Benchmark for Sr2LuRuO6 (P21/c)

### Curie-Weiss temperature
| source | value | notes |
|---|---|---|
| r2SCAN | -219 K | calculated |
| measured | -353 K | - |

### Volume
| source | value | notes |
|---|---|---|
| r2SCAN | 13.34 Å³/atom | calculated |
| PBE | 13.64 Å³/atom | calculated |
| HSE06 | 13.29 Å³/atom | calculated |
| measured | 13.36 Å³/atom | diffraction |